Zn3Ag (I4/mmm), using the PdZn3 cell parameters; HSE03+SOC; mean density of states in a window of roughly ±0.2 eV centred on EF 0.231 states/eV per atom
NiRh2CoLa2 (C2/m); DFT-r2SCAN; wavenumber of the lowest-lying optical phonon at the Brillouin zone centre (negative if imaginary) 84.87 cm-1
NaMnSe2 (I-4m2); DFT-HSE06; mean density of states in a window of roughly ±0.2 eV centred on EF 0.265 states/eV per atom; spin polarization near EF 99.88 %; elastic stiffness coefficient c11 30.76 GPa; elastic stiffness coefficient c12 26.33 GPa; elastic stiffness coefficient c13 29.38 GPa; elastic stiffness coefficient c33 47.92 GPa
Pd3W (I4/mmm), under uniaxial strain of +2% in the [110] direction, other dimensions fixed; PET-OMAD-S (machine-learned potential); strain energy 6.869 meV/atom; applied uniaxial stress (σ > 0 for tension) 7.212 GPa
Ni2PdMoGe2 (P4mm); DFT (LDA) (remark: doubtful: it includes the strain energy of another functional's geometry); enthalpy of formation -0.29 eV/atom
Zn2SiO4 (I-42m), at p = 3 GPa; DFT-PBEsol; wavenumber of the lowest-lying optical phonon at the Brillouin zone centre (negative if imaginary) 142.4 cm-1; directionally averaged lattice thermal conductivity κL at room temperature 16.66 W/(m K); in-plane (⊥ c) lattice thermal conductivity at room temperature 14.10 W/(m K); c-axis phonon thermal conductivity κph at room temperature 21.77 W/(m K); average lattice thermal conductivity of the isotopically pure crystal at room temperature 17.38 W/(m K)
Fe3Ni3Sb2As (P-6); PBEsol+SOC (remark: not the ground state); mean density of states in a window of roughly ±0.2 eV centred on EF 0.894 states/eV per atom; largest on-site spin moment 2.475 μ_B; magnitude of the largest atomic orbital magnetic moment 0.084 μ_B
AgCoHf4 (P4/mmm); DFT-r2SCAN; enthalpy of formation -0.17 eV/atom
ordered Mg0.25Cd0.5Hg0.25Te (I-42m); PET-OMAD-S (machine-learned potential) (remark: without LO-TO splitting); highest phonon wavenumber at q = 0 (without LO–TO splitting) 243 cm-1
CaAl3Zn (I4mm); AM05; mean density of states in a window of roughly ±0.2 eV centred on EF 0.203 states/eV per atom
W3Te5O (Cm); rVV10; enthalpy of formation -0.22 eV/atom
CoP2O6 (P-31m), using the CoAs2O6 cell parameters; DFT-r2SCAN (remark: without LO-TO splitting); highest phonon wavenumber at q = 0 (without LO–TO splitting) 799 cm-1
Zr6GaSi (P-6m2); vdW-DF-cx; mean density of states in a window of roughly ±0.2 eV centred on EF 0.634 states/eV per atom
B11 AuTi (P4/nmm); r2SCAN+SOC; V/N 16.7 Å^3/atom; vs experimental value: AuTi (Pm-3m): volume = 17.23 Å³/atom (diffraction)
ZrLu3O (Pm-3m); DFT-r2SCAN; B0 84 GPa
Sr4GeTeI2 (P2/m); PET-OMAD-S (machine-learned potential); enthalpy of formation -1.35 eV/atom
HfN (P63/mmc); DFT-PBEsol; 300 K lattice-scattering resistivity in the basal plane 25.00 micro-ohm cm; 300 K lattice-scattering resistivity along c 7.007 micro-ohm cm; λe-ph 0.355; electron mean free path λ (300 K) 10.16 nm; vs experimental value: HfN (cubic, Fm-3m): resistivity = 33 μΩ cm (298 K)
D022 VAl3 (I4/mmm), +1.6% uniaxial strain along [100], other dimensions held; DFT-r2SCAN; wavenumber of the lowest-lying optical phonon at the Brillouin zone centre (negative if imaginary) 224.7 cm-1
Ca2SbI (R-3m); DFT-r2SCAN; Debye temperature ΘD from the average sound velocity 204.6 K
WLiRbO4 (I-4), uniaxial strain ∥ [001]: -3.6%; DFT-PBEsol; wavenumber of the lowest-lying optical phonon at the Brillouin zone centre (negative if imaginary) 77.91 cm-1
VAg3SSe3 (R3m); DFT-PBEsol (remark: doubtful); conduction-band effective mass 3.76 m₀
SiCN2 (Pmn21), biaxially strained by +1% in the (001) plane; PBEsol+D3(BJ); calculated E_gap 1.54 eV
BiSb3Te6 (Pm); r2SCAN+D3(BJ); wavenumber of the lowest-lying optical phonon at the Brillouin zone centre (negative if imaginary) 35.76 cm-1
Ca2Au4ZnGaIn2 (C222), on the lattice of Ba2Au4ZnGaIn2; DFT-r2SCAN; wavenumber of the lowest-lying optical phonon at the Brillouin zone centre (negative if imaginary) 25.39 cm-1
Hf2VW (Fm-3m); DFT-PBEsol; mean density of states in a window of roughly ±0.2 eV centred on EF 1.336 states/eV per atom; mean magnitude of the group velocity on the Fermi surface 3.681 10⁵ m/s; spin polarization near EF -6.10 %; polycrystalline shear modulus in the Voigt-Reuss-Hill approximation 46.35 GPa; VRH-averaged elastic modulus E 126.1 GPa; elastic stiffness coefficient c11 202.8 GPa
Ag2Hf (P4/nmm); TM; V/N 18.4 Å^3/atom
HfTiAg2 (P4mm); r2SCAN+SOC; mean density of states in a window of roughly ±0.2 eV centred on EF 0.543 states/eV per atom; mean magnitude of the group velocity on the Fermi surface 4.221 10⁵ m/s
LiB (P63/mmc); r2SCAN+SOC; enthalpy of formation -0.22 eV/atom
GaRbCs2F6 (R-3); vdW-DF; conduction-band effective mass 0.51 m₀
ilmenite-type SnZnO3 (R-3), biaxially strained by -3% in the (0001) plane; DFT-PBEsol; static relative permittivity 13.3
NiAs-type MgTe (P63/mmc), +3% biaxial strain in the (11-20) plane, other dimensions held; AM05; strain energy 15.40 meV/atom; ⟨σ∥⟩ (tension positive) 2.984 GPa
NiO2 (P63mc), biaxially strained by +1.5% in the (0001) plane; HSE06+D3; V/N 10.2 Å^3/atom